HSEsol gives InAl4N2As3 (R3m) a calculated E_g of 0.0 eV.
BEEF-vdW gives IrB (P4/nmm) a calculated E_g of 0.0 eV.
HSE06 predicts that TiGaSi (Cmcm) (-1.2% biaxial strain in the (001) plane) has a calculated E_g of 0.0 eV.
PBEsol gives rhombohedral LiAlO2 (R-3m, #166) a calculated E_g of 3.9 eV.
HISS predicts that orthorhombic CaLaPd6Au4 (Immm, #71) has a calculated E_g of 0.0 eV.
HSE12 gives Sc3C (P63/mcm) a calculated E_g of 0.0 eV.
HISS+SOC predicts that cubic Hf3TaO (Pm-3m, #221) (uniaxial strain ε = +4.5% along [110]) has a calculated E_g of 0.0 eV.
PBEsol gives cubic Zr3AuN (Pm-3m, #221) a calculated E_g of 0.0 eV.
HISS predicts that monoclinic BaCu2Ga (C2/m, #12) has a calculated E_g of 0.0 eV.
M06-SX gives chalcopyrite MgSiP2 (uniaxial strain ε = +1% along [100]) a calculated E_g of 2.0 eV. In the lab, unstrained MgSiP2 (chalcopyrite, I-42d) shows a band gap of 2.34 eV (UV-vis-NIR transmittance).
HSE06 predicts that rhombohedral CuAgSn (R-3m, #166) has a calculated E_g of 0.0 eV.
PBEsol predicts that orthorhombic HgCd2Sn2Te5 (Imm2, #44) has a calculated E_g of 0.0 eV.
LDA predicts that C2Ge7Si3 (P3m1) has a calculated E_g of 0.0 eV.
LAK predicts that rhombohedral MgBe2Zn2S5 (R3m, #160) has a calculated E_g of 3.7 eV.
HSE06 predicts that chalcopyrite MgSiAs2 (I-42d, #122) has a calculated E_g of 1.8 eV. Measurements on it find a band gap of 1.83 eV.
DD-RSH-CAM gives Ga2AlPSb2 (Imm2) a calculated E_g of 1.2 eV.